First-principles data

MnNi3 [P4/mmm], +1.6% uniaxial strain along [001] / MEAM (force field) / strain energy: 1.157 meV per atom / applied uniaxial stress (σ > 0 for tension): 2.082 GPa
HfZrTi4N6 [C2/m] / r2SCAN meta-GGA / minimum first-shell coordination distance d_min of Zr: 2.243 Å / longest Zr–X distance (X = first-shell neighbor): 2.245 Å
yttrium tantalate [P-4m2] / GW (G₀W₀@PBE) / calculated min. direct gap: 4.202 eV; vs experiment: YTaO4 (C2/c): optical gap 5.0 eV (single crystal, absorption edge from Tauc plots of polarized transmittance)
KCuH3 [I4/mcm] / PET-OMat-S+D3(BJ) (machine-learned potential) (remark: doubtful: the cells may differ in a second way, such as a distortion that only some of them made, so their differences needn't come from the stated change; without LO-TO splitting) / top zone-centre optical mode: 1527 cm⁻¹
TaNbSb2O10 [Pm] / MACE-MPA-0+D3(BJ) (machine-learned potential) / min. optical phonon freq. at Γ (imag. as negative): -134.4 cm⁻¹
Cr2Zr2C3Si [P3m1], on the lattice of Cr2Nb2C3Si / DFT-LDA / DOS near EF (about ±0.4 eV): 0.632 states/eV per atom / spin polarization around the Fermi energy: 4.93 % / maximum local spin moment: 0.244 Bohr magnetons
In4SbAs3 [P3m1], +1.6% biaxial strain in the (0001) plane, other dimensions held / PBEsol0 / calculated min. direct gap: 0.671 eV
Ba3CaBr8 [Pm-3m] / DFT-LDA (remark: doubtful: it includes the strain energy of another functional's geometry) / ΔEf: -2.45 eV atom⁻¹
TlInSb2 [P4/mmm] / MACE-MPA-0 (machine-learned potential) / ΔEf: 0.06 eV atom⁻¹
strontium aluminum tantalate [I4/m] / DFT-LDA / calculated min. direct gap: 3.561 eV
In4PAs3 [Amm2] / HSE06 hybrid DFT / calculated bandgap energy: 0.43 eV
WReSe4 [P-6m2] / PBE+D3(BJ) / DOS near EF (about ±0.2 eV): 0.560 states/eV per atom / spin polarization around the Fermi energy: 2.95 % / maximum local spin moment: 0.098 Bohr magnetons
Hf2TaNbC4 [C2/m], -3% biaxial strain in the (001) plane / DFT (PBEsol) / mean atomic volume: 11.0 Å³/atom
AgAu6In5 [P3m1] / DFT (PBEsol) / a-axis length: 3.161 Å / unit-cell parameter c: 27.70 Å / ρ: 12.92 g cm⁻³ / mean nearest-neighbor separation: 2.866 Å
cesium bismuth bromide perovskite, +4.5% uniaxial strain along [1-100] / HSE06@PBE / calculated min. direct gap: 3.104 eV; vs experiment: Cs3Bi2Br9 (P-3m1): band gap 2.56 eV (undoped)
Sn2GeSiO8 [C2/m] / rigid-ion Morse (force field) / polycrystalline transverse sound velocity: 4.408 km s⁻¹ / ΘD (elastic): 670.3 K
matlockite-type BaFBr [P4/nmm] / DFT (PBEsol) / mean atomic volume: 24.7 Å³/atom; vs experiment: volume 25.20 Å³/atom (diffraction)
WRu3 [Pm-3m] / BLYP / DOS near EF (about ±0.2 eV): 0.987 states/eV per atom / average vF: 4.623 10⁵ m/s / shear modulus (VRH average): 141.8 GPa / VRH Young's modulus: 362.6 GPa / elastic stiffness constant C11: 396.3 GPa / elastic stiffness constant C12: 211.3 GPa
HfNbCN [P3m1] / PW91 / mean atomic volume: 11.6 Å³/atom
CoNi3Al4 [Im-3m], +1% biaxial strain in the (001) plane, other dimensions held / MEAM (force field) / strain energy: 2.228 meV per atom / avg. in-plane stress (+ = tension): 2.921 GPa
SiGe3O8 [P3m1] / revPBE / hole conductivity effective mass (directional harmonic mean): 2.147 m0
InTaC2 [P63mc] / PET-OMAD-S (machine-learned potential) / min. optical phonon freq. at Γ (imag. as negative): 47.51 cm⁻¹
Fe3Ni2 [Fmmm], -0.5% biaxial strain in the (001) plane / DFT (PBEsol) / net magnetization: 1.64 μB/atom; vs experiment: unstrained Fe0.6Ni0.4 (alloy, Fm-3m): saturation moment per atom 1.8 μB (experimental value quoted from Swartzendruber et al.)
Bi2Te2S, sheet, +4% biaxial strain in its plane / GLLB-SC / electron band mass: 0.11 m0